First-principles data

* β-GaS (P63/mmc), neutral Ga vacancy, under +1% of biaxial strain in the (0001) plane, 32-atom cell: PBE+D3(BJ) (remark: doubtful: the moment doesn't fit the electron count, so bands are partly filled on this k-mesh) net μ_spin per cell 0.563 μ_B, maximum spin magnetic moment on a single atom 0.052 μ_B
* ordered In0.5Ga0.5N (P-4m2, No. 115): HSE06@PBE theoretical maximum gap around the Fermi energy 1.355 eV, theoretical electronic gap between occupied and empty levels 1.355 eV [lab value: In0.5Ga0.5N (alloy, wurtzite, P63mc): band gap 1.75 eV (film, 295 K, optical absorption)]
* ordered Mg0.4Cd0.6Se0.2Te0.8 (Cm, No. 8): DFT-PBE shortest interatomic distance 2.651 Å
* SnGeS2Te2, sheet: DFT-PBEsol (remark: doubtful: it includes the strain energy of another functional's geometry) ΔH_f -0.11 eV per atom
* F4 K1 Y1, (11-20)-oriented film, with a thickness of about 8 Å, orientation given in the ordered crystal's own axes: DFT-r2SCAN E_vac − E_CBM 0.76 eV
* K1 Nd1 O2 (R-3m, No. 166), (11-20) slab, 5.4 Å thick layer: DFT-PBE surface energy per unit area 0.87 J/m2
* InSe (R3m), sheet, 3 layers: DFT (LDA) energy of cleavage 0.18 J/m2
* NbWS4 (P-6m2), Sc substituting for Nb, 1 in 4: PBE+D3(BJ) (remark: doubtful: the average over energy may be far from the value at the Fermi level itself, and can even change the other way) DOS within ~0.4 eV of E_F 0.273 states/eV per atom
* orthorhombic GeSe, 2D form, 4 monolayers: rev-vdW-DF2 ionization potential (IP) 4.73 eV [lab value: GeSe (orthorhombic (GeS-type, Pnma)): ionisation energy 5.47 eV (photoemission)]
* Al2 As3 Ga1 (I-4m2, No. 119), (100) slab, 6.0 Å thick layer: DFT-HSE06 theoretical smallest valence-to-conduction band gap at the same k-point 1.246 eV
* AuCuO4F2 (C2), sheet, 2 layers: PBE+D3(BJ) energy of cleavage 0.27 J/m2
* Sn2GeSiO8 (I-4), neutral Si-on-Sn antisite (4-fold site), 24-atom cell, from the pure elements: DFT-PBEsol formation enthalpy -1.04 eV
* zincblende MgSe, (110) slab, 12.6 Å thick layer: DFT-r2SCAN E_vac − E_CBM 3.13 eV
* InGa3Te2Se2 (P3m1), neutral Ga-on-In antisite, 32-atom cell, from the pure elements: PBE+D3(BJ) formation enthalpy -0.25 eV
* Al2 Ga1 Sb3 (P3m1, No. 156), (11-20) slab, 8.8 Å thick layer: HSE06@PBE theoretical smallest valence-to-conduction band gap at the same k-point 1.689 eV
* YIn3N4 (Pm-3m), neutral N vacancy (next to 4 In and 2 Y), 32-atom cell: DFT (LDA) DOS within ~0.4 eV of E_F 0.099 states/eV per atom